Computed values

We ran SevenNet-0 (machine-learned potential) on PtAuNi2Si4 (Pm) (remark: without LO-TO splitting) and found that its highest Γ-point phonon frequency is 377 cm⁻¹.

We ran MACE-MPA-0 (machine-learned potential) on MgHg5O6 (Cm, No. 8) (remark: without LO-TO splitting) and found that its highest Γ-point phonon frequency is 481 cm⁻¹.

When a 2D form of BiSbTe3 (+2% equibiaxial in-plane strain) is calculated with GGA-PBEsol (remark: without LO-TO splitting), the highest Γ-point phonon frequency is 162 cm⁻¹.

We ran PET-OMAD-S (machine-learned potential) on Ba5As3H (P6_3/mcm, No. 193) (remark: without LO-TO splitting) and found that its highest Γ-point phonon frequency is 588 cm⁻¹.

We ran MACE-MPA-0 (machine-learned potential) on TiSiC2 (P3m1, No. 156) (remark: without LO-TO splitting) and found that its highest Γ-point phonon frequency is 700 cm⁻¹.

When NbW (Cmmm, No. 65) (at the lattice parameters of VW) is calculated with GGA-PBEsol (remark: without LO-TO splitting), the highest Γ-point phonon frequency is 313 cm⁻¹.

When ordered InSe0.75S0.25 (P3m1, No. 156) is calculated with PBE+D3(BJ) (remark: without LO-TO splitting), the highest Γ-point phonon frequency is 261 cm⁻¹.

We ran PBE+D3(BJ) on WS2 (P63/mmc) (+0.75% uniaxial strain along [1-100]) (remark: without LO-TO splitting) and found that its highest Γ-point phonon frequency is 437 cm⁻¹. In experiments on WS2 (P63/mmc), the highest zone-centre phonon is 438 cm⁻¹ (at 300 K, by infrared reflectance, on a pressed pellet).

We ran MS2 on cubic RbPbI3 (remark: without LO-TO splitting) and found that its highest Γ-point phonon frequency is 82 cm⁻¹.

When MgZn4S3Se2 (R3m) is calculated with vdW-DF-cx (remark: without LO-TO splitting), the highest Γ-point phonon frequency is 365 cm⁻¹.

When a 2D form of WSSe (+2% equibiaxial in-plane strain) is calculated with GGA-PBEsol (remark: without LO-TO splitting), the highest Γ-point phonon frequency is 411 cm⁻¹.

We ran GGA-PBE on SiGe (Imm2) (remark: without LO-TO splitting) and found that its highest Γ-point phonon frequency is 450 cm⁻¹. When Si0.5Ge0.5 (diamond-type random alloy, Fd-3m) is measured, the highest zone-centre phonon is 490 cm⁻¹ (film, 300 K, Raman scattering).

When Al2SeS (P3m1) (+0.8% biaxial strain in the (0001) plane) is calculated with PBE+D3(BJ) (remark: without LO-TO splitting), the highest Γ-point phonon frequency is 474 cm⁻¹.

We ran GGA-PBE on B2 CoGa (remark: without LO-TO splitting) and found that its highest Γ-point phonon frequency is 230 cm⁻¹.

When Ca2ZnO2Cl2 (I4/mmm, No. 139) (P = 15 GPa) is calculated with PET-OMAD-S (machine-learned potential) (remark: without LO-TO splitting), the highest Γ-point phonon frequency is 733 cm⁻¹.

We ran MACE-MPA-0 (machine-learned potential) on Nb2Cd3Bi4 (P-43m, No. 215) (remark: without LO-TO splitting) and found that its highest Γ-point phonon frequency is 137 cm⁻¹.

When Sn2LaNbO6 (Fm-3m, No. 225) is calculated with GGA-PBEsol (remark: without LO-TO splitting), the highest Γ-point phonon frequency is 836 cm⁻¹.

When ordered Hf0.4Zr0.4Ti0.2S2 (R-3m, No. 166) is calculated with SevenNet-l3i5 (machine-learned potential) (remark: without LO-TO splitting), the highest Γ-point phonon frequency is 364 cm⁻¹.

When tetradymite-type Sb2SeTe2 (R-3m, No. 166) (+3% strain along the [11-20] axis, no transverse cell relaxation) is calculated with LDA (remark: without LO-TO splitting), the highest Γ-point phonon frequency is 175 cm⁻¹. Experimentally, unstrained Sb2SeTe2 (rhombohedral tetradymite-type, R-3m) has a highest zone-centre phonon of 168 cm⁻¹ (300 K, polarised micro-Raman).

When ordered CuIn0.5Ga0.5O2 (P-3m1, No. 164) ((0001) in-plane biaxial strain of -1.2%) is calculated with MACE-MPA-0 (machine-learned potential) (remark: without LO-TO splitting), the highest Γ-point phonon frequency is 660 cm⁻¹.

We ran GGA-PBEsol on ordered LiCd0.5Zn0.5P (R3m, No. 160) (+2% equibiaxial strain in (0001), other strain components zero) (remark: without LO-TO splitting) and found that its highest Γ-point phonon frequency is 381 cm⁻¹.

We ran r²SCAN on RuSe2 (Pa-3) (remark: without LO-TO splitting) and found that its highest Γ-point phonon frequency is 276 cm⁻¹.

We ran MACE-MPA-0 (machine-learned potential) on Gd3La3Ga2O10 (Fmm2, No. 42) (remark: without LO-TO splitting) and found that its highest Γ-point phonon frequency is 530 cm⁻¹.

When WAu (Pm-3m, No. 221) is calculated with GGA-PBE (remark: without LO-TO splitting), the highest Γ-point phonon frequency is 98 cm⁻¹.

We ran SevenNet-l3i5 (machine-learned potential) on CsLuSn2O6 (I-42m) (remark: without LO-TO splitting) and found that its highest Γ-point phonon frequency is 638 cm⁻¹.

When ordered Hg0.5Cd0.5Se0.5Te0.5 (P3m1, No. 156) is calculated with MACE-MPA-0 (machine-learned potential) (remark: without LO-TO splitting), the highest Γ-point phonon frequency is 139 cm⁻¹.

We ran GGA-PBEsol on ordered Mg0.5Zn0.5O (Pmn2_1, No. 31) (P = 10 GPa) (remark: without LO-TO splitting) and found that its highest Γ-point phonon frequency is 611 cm⁻¹.

When a 2D form of GeAsSe (uniaxial strain ε_yy = +2%, y in-plane and ⊥ shortest lattice vector) is calculated with GGA-PBE (remark: without LO-TO splitting), the highest Γ-point phonon frequency is 312 cm⁻¹.

When PbHgS2 (R-3m, No. 166) is calculated with PET-MAD-S 1.6 (machine-learned potential) (remark: without LO-TO splitting), the highest Γ-point phonon frequency is 238 cm⁻¹.

When In2AlSb3 (Imm2) is calculated with GGA-PBE (remark: without LO-TO splitting), the highest Γ-point phonon frequency is 290 cm⁻¹.

We ran MACE-MPA-0 (machine-learned potential) on SrHfMn2Ga10 (Pmmm, No. 47) (remark: without LO-TO splitting) and found that its highest Γ-point phonon frequency is 235 cm⁻¹.

When CoAgAl2 (P4/mmm, No. 123) (+2% [001] uniaxial strain) is calculated with MACE-MPA-0 (machine-learned potential) (remark: without LO-TO splitting), the highest Γ-point phonon frequency is 332 cm⁻¹.